{"compound": "ordered Mg₀.₇₅Zn₀.₂₅S", "space_group": "C2/m", "method": "PBEsol", "remark": "without LO-TO splitting", "top optical phonon [cm-1]": 337}
{"compound": "ordered LiCa₂Hg₀.₅Cd₀.₅", "space_group": "R-3m", "method": "PET-MAD-S 1.6 (machine-learned potential)", "remark": "without LO-TO splitting", "top optical phonon [cm-1]": 264}
{"compound": "tetragonal LaC2", "space_group": "I4/mmm", "system": "+1.6% uniaxial strain along [001], other dimensions held", "method": "WC", "remark": "without LO-TO splitting", "top optical phonon [cm-1]": 1616}
{"compound": "HfVTiO₆", "space_group": "P3m1", "method": "MACE-MPA-0 (machine-learned potential)", "remark": "without LO-TO splitting", "top optical phonon [cm-1]": 588}
{"compound": "PbLa₃As₃S", "space_group": "P-6m2", "method": "PBEsol", "remark": "without LO-TO splitting", "top optical phonon [cm-1]": 284}
{"compound": "Mn₃Co₂Pt₅", "space_group": "P2/m", "method": "SevenNet-l3i5 (machine-learned potential)", "remark": "without LO-TO splitting", "top optical phonon [cm-1]": 275}
{"compound": "SnCdS₂", "space_group": "P4/mmm", "method": "rVV10", "remark": "without LO-TO splitting", "top optical phonon [cm-1]": 179}
{"compound": "CuAu-ordered GaSb₀.₅As₀.₅", "method": "r²SCAN", "remark": "without LO-TO splitting", "top optical phonon [cm-1]": 245}
{"compound": "ordered GeZr₀.₅Ti₀.₅O₃", "space_group": "P4mm", "method": "PBEsol", "remark": "without LO-TO splitting", "top optical phonon [cm-1]": 814}
{"compound": "In₄NPAs₂", "space_group": "Cm", "method": "LDA", "remark": "without LO-TO splitting", "top optical phonon [cm-1]": 459}
{"compound": "TiN (titanium mononitride)", "system": "+2% strain along the [001] axis, no transverse cell relaxation", "method": "MEAM (force field)", "remark": "without LO-TO splitting", "top optical phonon [cm-1]": 487}
{"compound": "rock-salt KCl", "space_group": "Fm-3m", "system": "at 2 GPa", "method": "optB88-vdW", "remark": "without LO-TO splitting", "top optical phonon [cm-1]": 179, "measured": "KCl (Fm-3m) at ambient pressure: highest zone-centre phonon 145.4 cm⁻¹"}
{"compound": "ordered Mg₀.₅Hg₀.₅Se", "space_group": "R3m", "method": "SevenNet-l3i5 (machine-learned potential)", "remark": "without LO-TO splitting", "top optical phonon [cm-1]": 252}
{"compound": "BaNaAl8", "space_group": "Cmmm", "method": "PET-OMAD-S (machine-learned potential)", "remark": "without LO-TO splitting", "top optical phonon [cm-1]": 356}
{"compound": "rutile titania", "system": "(100)-plane biaxial strain: +3%", "method": "PBE", "remark": "without LO-TO splitting", "top optical phonon [cm-1]": 744, "measured": "unstrained TiO2 (rutile, P42/mnm): highest zone-centre phonon 826 cm⁻¹ (Raman-active B2g mode)"}
{"compound": "NiAs-type MgS", "space_group": "P63/mmc", "method": "PBEsol", "remark": "without LO-TO splitting", "top optical phonon [cm-1]": 411, "measured": "MgS (Fm-3m): highest zone-centre phonon 240 cm⁻¹ (infrared spectroscopy)"}